ordered GaTe₀.₅Se₀.₅ [P3m1] was studied in PBE0@PBE, where its calculated minimum direct band gap equals 1.678 eV. In the lab, GaTe0.5Se0.5 (alloy, monoclinic, C2/m) shows a band gap of 1.8 eV (nanostructure, photoluminescence).
The (010) surface of Sr2ZnNAs [P21/m] (8.0 Å film) was studied in DFT-PBEsol, where its calculated minimum direct band gap equals 0.913 eV.